B₂NP (Cm) ((001) plane strained biaxially by +1.5%) was studied in MACE-MPA-0 (machine-learned potential), where its average volume per atom equals 9.0 A^3/atom. Within HSE06@PBE, LaAlO₃ (Imma) is found to have a calculated Eg (direct) of 5.526 eV. Measurements on LaAlO3 (R-3c) find a band gap of 5.6 eV (single crystal, optical measurement). HfZr₂SiO₈ (Pmm2) was studied in MACE-MPA-0 (machine-learned potential), where its frequency of the lowest Γ-point optical mode (negative values denote imaginary frequencies) equals -222.1 cm-1. Within GLLB-SC, Na2SiO3 (Cmc21) (-2.4% biaxial strain in the (010) plane) is found to have a me* of 0.54 m₀. Mn3Fe3GaBi (P-6m2) (-3% uniaxial strain along [0001]) was studied in DFT-PBEsol, where its density of states within about 0.2 eV of the Fermi energy equals 0.791 states/eV per atom, its spin polarisation near the Fermi level equals 20.79 % and its highest spin magnetic moment among all atomic sites equals 1.999 Bohr magnetons. ordered VSn₀.₅Ge₀.₅ (Pmmm) was studied in DFT-PBEsol, where its distance from vanadium to the furthest atom in its first coordination sphere equals 3.047 Å. Within DFT-PBE, ordered Hf₀.₇₅Zr₀.₂₅O₂ (Amm2) (-1.6% strain applied along the [100] axis) is found to have a me* of 0.87 m₀. Within DFT-r2SCAN, bcc Co is found to have an average volume per atom of 11.0 A^3/atom. When Co (Fm-3m) is measured, the volume is 11.13 Å³/atom (diffraction). Within DFT-r2SCAN, a two-dimensional crystal of ordered ZrS₁.₅Se₀.₅ (using the Mo₂S₃Se cell parameters) (remark: doubtful) is found to have a WF of 5.57 eV. Within DFT-r2SCAN, ordered Mg₀.₅Cd₀.₅Se (R3m) is found to have a calculated Eg (direct) of 1.891 eV. Nb₃Sb (Pm3̄n) (+2% strain applied along the [110] axis) was studied in DFT-PBE, where its ρ equals 8.937 g/cm³, its average nearest-neighbour interatomic distance equals 2.723 Å, its minimum first-shell distance around Sb equals 2.951 Å, its distance from antimony to the furthest atom in its first coordination sphere equals 2.992 Å and its average transverse strain equals -0.574 %. Experiment gives unstrained Nb3Sb (β-W, Pm-3n) a density of 8.83 g/cm³. ordered InP₀.₃₇₅As₀.₆₂₅ (Amm2) was studied in GFN1-xTB (tight binding) (remark: without LO-TO splitting), where its ω_max(Γ) equals 338 cm-1.